Computed values

Crystal  Space group  Case  Method  Remark  Volume [Å³/atom]  measured
CsGeSbI6  P312  pressurized to 4 GPa  PBE0  -  39.7  -
Sn3Si2C3  Fmm2  -  r2SCAN+SOC  -  17.6  -
anticotunnite Li2O  -  -0.5% strain applied along the [010] axis  PET-OMat-S (machine-learned potential)  -  7.8  unstrained Li2O (Fm-3m): volume = 8.22 Å³/atom (diffraction)
Ru2CuAl6  P-3m1  -  hybrid DFT (HSE06)  -  16.3  -
TaNbWMo  I4/mmm  -  DFT (r2SCAN)  -  16.7  -
Cu2CdSiS4  Pmn21  -  SOGGA11  -  19.5  volume = 19.24 Å³/atom (diffraction)
AgNO3  P2_12_12  -  DFT (PBEsol)  -  12.8  AgNO3 (Pbca): volume = 12.97 Å³/atom (diffraction)
In2AlPd9  Immm  -  hybrid DFT (HSE06)  -  15.5  -
Ti2HfC  Cmmm  -  PET-OMAD-S (machine-learned potential)  -  15.2  -
wurtzite GaP  P6_3mc  -  optB88-vdW  -  20.8  GaP (F-43m): volume = 20.24 Å³/atom (diffraction)
Cr3Si  Pm-3n  under biaxial strain of -3% in the (111) plane  DFT (r2SCAN)  -  10.8  unstrained Cr3Si (Pm-3n): volume = 11.81 Å³/atom (diffraction)
ordered Cd0.8Hg0.2S0.8Se0.2  R3m  -  WC  -  25.2  -
Sr3SiO5  I4/mcm  -  DFT (r2SCAN)  -  14.2  Sr3SiO5 (P4/ncc): volume = 14.32 Å³/atom (diffraction)
ZnCuCd2O4  P-42m  -  hybrid DFT (HSE06)  -  13.5  -
InAgMg2Se4  I-42m  pressurized to 4 GPa  DFT (r2SCAN)  -  25.3  -
NiAs-type AlAs  -  +1% strain applied along the [0001] axis  DFT (LDA)  -  17.7  unstrained AlAs (F-43m): volume = 22.67 Å³/atom (diffraction)
Zn2GeSiSb3As  P1  -  BEEF-vdW  -  27.9  -
Au3RhMn4  I4/mmm  -  DFT (PBEsol)  not the ground state  15.1  -
SnCdAgNaS4  I-4  -  MACE-MPA-0 (machine-learned potential)  -  26.5  -
ordered CdS0.8Se0.2  Cm  -  DFT (r2SCAN)  -  26.0  -
Al2AgS3I  Cm  -  OFR2  -  23.9  -
AlNbTi  P6_3/mmc  -  PET-MAD-S 1.6 (machine-learned potential)  -  16.8  -
Sn3Si7  I-4m2  at 1.5 GPa  MS0  -  23.5  -
Cs2AuI  P4/mmm  -  SevenNet-l3i5 (machine-learned potential)  -  46.3  -